{"compound": "scheelite SrWO4", "space_group": "I41/a", "experiment": "highest zone-centre phonon = 921 cm⁻¹ (room-temperature Raman scattering)", "method": "r2SCAN", "maximum zone-center phonon frequency without the nonanalytic correction [cm^-1]": 933, "frequency of the most intense Raman mode in the 700–1400 cm⁻¹ range [cm^-1]": 931, "Raman scattering efficiency of the strongest peak in the 700–1400 cm⁻¹ range [10⁻⁹ per cm and steradian]": 241.9, "total Raman efficiency S_tot in the 700–1400 cm⁻¹ window without LO lines [10⁻⁹ per cm and steradian]": 287.7, "peak area of the strongest Raman mode in the 700–1400 cm⁻¹ region normalized to the area of the entire spectrum [%]": 37}
{"compound": "K2TeCl6 (potassium hexachlorotellurate)", "space_group": "P2_1/c", "method": "HSE06", "calculated minimum direct band gap [eV]": 3.63}
{"compound": "Hf2CuGaSb2", "space_group": "P-4m2", "method": "r2SCAN+rVV10", "α_sol (flat surface) [%]": 40, "plasmonic figure of merit −ε′/ε″ at 1064 nm": 0.47, "R(1064 nm) [%]": 69, "daylight transmittance at a film thickness of 10 nm [%]": 28, "absolute reflectance anisotropy between polarizations at 1064 nm [points]": 5}
{"compound": "BiPO4 (bismuth phosphate)", "space_group": "I4_1/a", "method": "r2SCAN+rVV10", "calculated minimum direct band gap [eV]": 4.29}
{"compound": "CaAlAcO4", "space_group": "I4mm", "method": "PBEsol, at 300 K with vibrations", "atomic volume at 300 K with phonon contributions (PBEsol) [Å³/atom]": 12.75}
{"compound": "YbNiGeF", "space_group": "P4/nmm", "method": "r2SCAN", "atomic volume [Å³/atom]": 15.4}
{"compound": "CaB2O4 (calcium metaborate)", "space_group": "I-4", "method": "r2SCAN", "magnetic moment [μB per atom]": 0.00}
{"compound": "Zr2NF2", "space_group": "R-3m", "method": "a learned potential, on a structure that the potential relaxed and DFT didn't", "mean atomic volume of the structure optimised with a machine-learned potential and not with DFT [Å³/atom]": 13.14, "formation energy from a machine-learning potential on its own relaxed structure without DFT relaxation [eV/atom]": -2.588, "energy relative to competing phases from a machine-learning potential, on a geometry optimized with the potential but not with DFT [meV atom⁻¹]": 189}
{"compound": "NaLiZnSe2", "space_group": "Amm2", "method": "r2SCAN", "magnetic moment [μB per atom]": 0.00}
{"compound": "CaTe3", "space_group": "P4/mmm", "method": "r2SCAN+rVV10", "transparency bandwidth above the lowest plasmon energy [eV]": 0.00, "width of the spectral range with hyperbolic behavior [eV]": 0.00, "C*ab": 20, "L* value": 94, "CIELAB a*": -3, "CIE b*": 19}
{"compound": "TiO(SeO4)", "space_group": "P212121", "method": "r2SCAN+rVV10", "atomic volume [Å³/atom]": 13.9}
{"compound": "NiBi6I", "space_group": "C2/m", "method": "r2SCAN+rVV10", "transport spin polarization (negative if minority spins dominate) [%]": 0.0, "root mean square Fermi velocity [10⁵ m/s]": 4.72, "minimum plasma energy ħω_p over all directions [eV]": 0.97, "ρλ product [10⁻¹⁶ Ω m²]": 49.0, "(ρλ)_min (best transport axis) [10⁻¹⁶ Ω m²]": 20.3, "ρλ figure of merit along the least favorable axis [10⁻¹⁶ Ω m²]": 213.1}